At the r²SCAN level, IrVO<sub>4</sub> (space group Pc, No. 7) shows a magnetic moment per atom of 0.00 Bohr magnetons per atom.
According to r²SCAN, La3Ag4Sn4 (space group Immm) has a magnetic moment per atom of 0.00 Bohr magnetons per atom.
At the r2SCAN+D4 level, (H<sub>3</sub>PO)(PI<sub>3</sub>) (space group P1, No. 1) shows a magnetic moment per atom of 0.00 Bohr magnetons per atom.
At the r²SCAN level, GdCo<sub>4</sub>B (space group P6/mmm, No. 191) shows a magnetic moment per atom of 0.41 Bohr magnetons per atom. When it is measured, the saturation moment per atom is 0.542 μB.
At the r²SCAN level, hexagonal silver nickel oxide (space group P6<sub>3</sub>/mmc, No. 194) shows a magnetic moment per atom of 0.25 Bohr magnetons per atom.
At the r²SCAN level, CsRu<sub>2</sub>O<sub>5</sub>(OH) (space group Cc, No. 9) shows a magnetic moment per atom of 0.00 Bohr magnetons per atom.
According to r²SCAN, calcium zirconium hexafluoride (space group P2<sub>1</sub>/m, No. 11) has a magnetic moment per atom of 0.00 Bohr magnetons per atom.
According to PBEsol, Dy<sub>2</sub>SiTe (space group Pm, No. 6) (remark: 4f moments left out) has a magnetic moment per atom of 0.00 Bohr magnetons per atom.
At the r²SCAN level, Cs3TaS4 (space group Cmc21) shows a magnetic moment per atom of 0.00 Bohr magnetons per atom.
At the r²SCAN level, ScTi<sub>2</sub>BeC<sub>4</sub> (space group Immm, No. 71) shows a magnetic moment per atom of 0.00 Bohr magnetons per atom.
According to r²SCAN, NaLaMgSb2 (space group P21/m) has a magnetic moment per atom of 0.00 Bohr magnetons per atom.
According to r²SCAN, ZnSiTe<sub>3</sub> (space group C2/m, No. 12) has a magnetic moment per atom of 0.00 Bohr magnetons per atom.
According to r2SCAN+rVV10, RbFe2Te3 (space group Cmcm) has a magnetic moment per atom of 0.00 Bohr magnetons per atom.
According to r²SCAN, TlAg<sub>3</sub>O<sub>3</sub> (space group P-62m, No. 189) has a magnetic moment per atom of 0.00 Bohr magnetons per atom.
At the r2SCAN+rVV10 level, copper(I) ferrite (space group Pna2<sub>1</sub>, No. 33) shows a magnetic moment per atom of 0.00 Bohr magnetons per atom. In the lab, CuFeO2 (delafossite, rhombohedral, R-3m) shows a saturation moment per atom of 1.25 μB (powder, in a saturating field, 8 K, pulsed-field magnetization).
At the r²SCAN level, Ba<sub>6</sub>MnHg<sub>2</sub>Ge (space group P4/nmm, No. 129) shows a magnetic moment per atom of 0.03 Bohr magnetons per atom.
At the r²SCAN level, LiMnNiSi (space group P-3m1) shows a magnetic moment per atom of 0.96 Bohr magnetons per atom.
At the r²SCAN level, LuOsIrB<sub>2</sub> (space group Fdd2, No. 43) shows a magnetic moment per atom of 0.00 Bohr magnetons per atom.
According to r²SCAN, Fe<sub>2</sub>AuF<sub>3</sub> (space group C2, No. 5) has a magnetic moment per atom of 0.00 Bohr magnetons per atom.
At the r²SCAN level, SrPa<sub>2</sub>O<sub>6</sub> (space group P4/mmm, No. 123) shows a magnetic moment per atom of 0.00 Bohr magnetons per atom.
At the r²SCAN level, SrTe<sub>2</sub> (space group I4/mcm, No. 140) shows a magnetic moment per atom of 0.00 Bohr magnetons per atom.
At the PBE level, K2Be3SiAs4 (space group C222) shows a magnetic moment per atom of 0.00 Bohr magnetons per atom.
At the PBE level, trisodium hexafluoroferrate (space group P2<sub>1</sub>/c, No. 14) shows a magnetic moment per atom of 0.00 Bohr magnetons per atom.
At the optB86b-vdW level, WSb<sub>2</sub>O<sub>6</sub> (space group Fmm2, No. 42) shows a magnetic moment per atom of 0.00 Bohr magnetons per atom.
At the PBE level, NaCrGe<sub>2</sub>S<sub>6</sub> (space group C2/c, No. 15) shows a magnetic moment per atom of 0.00 Bohr magnetons per atom.
According to r2SCAN+rVV10, La<sub>3</sub>PI<sub>2</sub> (space group P3m1, No. 156) has a magnetic moment per atom of 0.00 Bohr magnetons per atom.
According to PBE, moly disulfide (space group P6<sub>3</sub>/mmc, No. 194) has a magnetic moment per atom of 0.00 Bohr magnetons per atom.
According to PBE, half-Heusler LuPtBi has a magnetic moment per atom of 0.00 Bohr magnetons per atom.
According to r²SCAN, Ba<sub>2</sub>ThSb<sub>4</sub> (space group C2/m, No. 12) has a magnetic moment per atom of 0.00 Bohr magnetons per atom.
According to r²SCAN, La<sub>4</sub>Co<sub>2</sub>Fe<sub>2</sub>O<sub>11</sub> (space group Pm, No. 6) has a magnetic moment per atom of 0.00 Bohr magnetons per atom.
At the r²SCAN level, KYSe2 (space group Fd-3m) shows a magnetic moment per atom of 0.00 Bohr magnetons per atom.
According to PBE, high-pressure Ama2 lithium tetrahydridoborate has a magnetic moment per atom of 0.00 Bohr magnetons per atom.